At the PET-OMat-S (machine-learned potential) level, CuAg5 [Cmmm] shows an E_f of 0.1 eV/atom.
At the MS-PBEl level, ScSb [Pm-3m] shows an E_f of -0.7 eV/atom. Experiment gives ScSb (Fm-3m) a formation enthalpy of -224 kJ/mol (298 K, direct synthesis calorimetry).
According to GGA-PBEsol, Ag3ZrF7 [R3m] has an E_f of -2.2 eV/atom.
According to WC, Zr4TiN5 [R-3m] (remark: doubtful: it includes the strain energy of another functional's geometry) has an E_f of -1.9 eV/atom.
At the HSE level, SnW2Se4Te2 [P3m1] (remark: doubtful: it includes the strain energy of another functional's geometry) shows an E_f of -0.3 eV/atom.
At the RPA@r2SCAN level, TiCo2NiAl2 [Amm2] shows an E_f of -0.5 eV/atom.
According to r²SCAN, YAuSnS3 [Cmcm] has an E_f of -1.2 eV/atom.
According to HSE, Ni5Sn [R32] (ferromagnetic) (remark: doubtful) has an E_f of -0.1 eV/atom.
According to r²SCAN, U2RhIn8 [P4/mmm] (remark: not the ground state; doubtful: it includes the strain energy of another functional's geometry) has an E_f of -0.4 eV/atom.
According to SevenNet-0 (machine-learned potential), TaAu2 [Cmmm] has an E_f of -0.1 eV/atom.
According to SOGGA11, Ni3Ag7 [C2/m] (remark: doubtful: it includes the strain energy of another functional's geometry) has an E_f of 0.2 eV/atom.
According to LDA, Ti8ZnC4 [I4/m] (remark: doubtful: it includes the strain energy of another functional's geometry) has an E_f of -0.7 eV/atom.
At the OFR2 level, CrMnRh4Al2 [P4/mmm] shows an E_f of -0.6 eV/atom.
According to RPA@r2SCAN, Hf4N3 [R-3m] has an E_f of -1.6 eV/atom.
According to PET-OMat-S (machine-learned potential), AuSnSb [F-43m] has an E_f of -0.1 eV/atom.
At the TM level, TaSn3Se8 [P-3m1] (remark: doubtful: it includes the strain energy of another functional's geometry) shows an E_f of -0.5 eV/atom.
According to rSCAN, Ti2MoNi [Fm-3m] (remark: doubtful: it includes the strain energy of another functional's geometry) has an E_f of -0.3 eV/atom.
According to OFR2, ordered In0.5Ga0.5Sb [P-4m2] has an E_f of 0.0 eV/atom.
At the HSE level, Ir4B [R-3m] (remark: doubtful: it includes the strain energy of another functional's geometry) shows an E_f of 0.0 eV/atom.
According to MS2, Pb7Se3Te4 [R3m] (remark: doubtful: it includes the strain energy of another functional's geometry) has an E_f of -0.4 eV/atom.
At the RPA@r2SCAN level, NbCo3Al2 [P4/mmm] shows an E_f of -0.4 eV/atom.
At the MS-B86bl level, Ba2Ag3Se2Te2 [I4/mmm] (remark: doubtful: it includes the strain energy of another functional's geometry) shows an E_f of -0.8 eV/atom.
According to SevenNet-0 (machine-learned potential), TiSiO4 [P21] has an E_f of -2.9 eV/atom.
According to GGA-PBEsol, Pt2Pd3Cu [P4/mmm] has an E_f of -0.1 eV/atom.
According to MACE-MPA-0 (machine-learned potential), ordered ZnS0.5Se0.5 [Pmmn] has an E_f of -0.5 eV/atom.
According to r²SCAN, FeTi2BiO6 [I4mm] has an E_f of -2.3 eV/atom.
At the rev-vdW-DF2 level, ZrMo2S8 [C2/m] shows an E_f of -0.6 eV/atom.
At the LDA level, Ag2ZnSnSe3Te [Cm] shows an E_f of -0.2 eV/atom.
At the r²SCAN level, Na4Tl4As3P [P1] shows an E_f of -0.2 eV/atom.
At the LDA level, CoAuAgSn2 [P3m1] (ferromagnetic) (remark: doubtful: it includes the strain energy of another functional's geometry) shows an E_f of 0.1 eV/atom.
At the HSE level, ordered Sn0.0625Ge0.125Si0.8125 [P-42m] (remark: doubtful: it includes the strain energy of another functional's geometry) shows an E_f of 0.0 eV/atom.
At the GGA-PBEsol level, Co2Cu4AgPt [Pmm2] shows an E_f of 0.1 eV/atom.